Simulation summary

* ZnGa₂Se₄ (zinc selenogallate) (space group Fd3̄m), -4.5% strain applied along the [110] axis: DFT-PBEsol V/N 21 Å3/atom
* FeCSi (space group C2/m), spins ferromagnetic: DFT (r2SCAN) V/N 10 Å3/atom
* BaYAgSe₃ (space group Cmcm), -1% equibiaxial strain in (001): DFT (r2SCAN) V/N 27 Å3/atom; vs experimental value: unstrained BaYAgSe3 (Cmcm): volume = 26.36 Å³/atom (diffraction)
* Hf₃SnC₄ (space group Pm): DFT-PBEsol V/N 14 Å3/atom
* BaNb₄O₆ (space group P4/mmm): DFT-PBEsol V/N 13 Å3/atom
* Fe2Pd2Ni5 (space group C2/m): DFT-PBEsol V/N 12 Å3/atom
* Ga₆P₂AsSb₃ (space group P3m1): SevenNet-l3i5 (machine-learned potential) V/N 25 Å3/atom
* Mg2MoO5 (space group Cmcm), at 15 GPa: DFT-PBEsol V/N 11 Å3/atom
* HfRh5 (space group Cmmm), +1.5% biaxial strain in the (100) plane: DFT (r2SCAN) V/N 15 Å3/atom
* CrCo₂Ge (space group P4/mmm), -0.8% equibiaxial strain in (110): DFT (r2SCAN) V/N 11 Å3/atom
* Sc₂CuC₂ (space group C2/m), -2% strain applied along the [001] axis: DFT (r2SCAN) V/N 14 Å3/atom
* Ba₂PtCu (space group R3m), -0.75% equibiaxial strain in (0001): DFT (r2SCAN) V/N 37 Å3/atom
* Hf₅Ge₃ (space group P6₃/mcm), -1.5% equibiaxial strain in (0001): DFT (r2SCAN) V/N 18 Å3/atom
* Mg₂Pd₅Ag₃Au₂ (space group Cm), at a pressure of 7.5 GPa: DFT-PBEsol V/N 15 Å3/atom
* Na₂In₂S₃Te (space group C2): PET-OMat-S (machine-learned potential) V/N 30 Å3/atom
* La3NbO7 (space group Cmcm): MACE-MPA-0 (machine-learned potential) V/N 15 Å3/atom; vs experimental value: volume = 15.01 Å³/atom (diffraction)
* TlNa₄Cl₅ (space group Immm): DFT-PBEsol V/N 24 Å3/atom
* Pb₂CdSnS₄ (space group P4mm), +1.5% equibiaxial strain in (001): DFT-PBEsol V/N 24 Å3/atom
* Ti₄GeN₂ (space group Cmcm), +3% strain applied along the [100] axis: DFT (r2SCAN) V/N 12 Å3/atom
* CoRh (space group Pnma): PET-OMat-S (machine-learned potential) V/N 13 Å3/atom
* B1 lanthanum mononitride, at a pressure of 9 GPa: DFT-PBEsol V/N 17 Å3/atom; vs experimental value: LaN (Fm-3m) at ambient pressure: volume = 18.50 Å³/atom (diffraction)
* Sb₄Ta₂O₁₁ (space group P1̄): DFT (r2SCAN) V/N 15 Å3/atom
* MgGaF5 (space group C2/c), -2.4% biaxial strain in the (100) plane: DFT (r2SCAN) V/N 11 Å3/atom
* Ag₂SnGeTe₄ (space group Fmm2): PET-OMat-S (machine-learned potential) V/N 34 Å3/atom